In the lab, GaPt3 (Pm-3m) shows a formation enthalpy of -0.428 eV/atom (powder, direct synthesis calorimetry at 1373 K). We ran DFT-PBEsol on GaPt3 (I4/mcm, No. 140) and found that its formation energy is -0.46 eV/atom.